First-principles data

We ran rSCAN on a freestanding sheet of Cu2WS2Se2 [P2, monoclinic] (1-layer slab) and found that its conduction band minimum below the vacuum level is 4.08 eV.

When TaWMo (100) [I4mm, tetragonal] (4.8-Å-thick slab) is calculated with PBEsol, the mean distance to the closest neighbouring atom is 2.580 Å, the geometric slab thickness excluding atomic radii is 3.084 Å and the minimum nearest-neighbour distance is 2.352 Å.

When AlB2-type yttrium diboride [P6/mmm, hexagonal] is calculated with PET-OMat-S (machine-learned potential), the cell volume per atom is 12.1 Å3/atom. Experimentally, it has a volume of 12.12 Å³/atom (diffraction).

When rock-salt strontium selenide [Fm-3m, cubic] is calculated with PBEsol, the VRH shear modulus G is 29.21 GPa, the E_Hill is 72.18 GPa, the elastic stiffness constant C11 is 106.9 GPa, the elastic stiffness constant C12 is 14.71 GPa, the elastic stiffness constant C44 is 21.34 GPa and the highest phonon frequency at q = 0 for the cell used in the calculation is 149.1 cm⁻¹.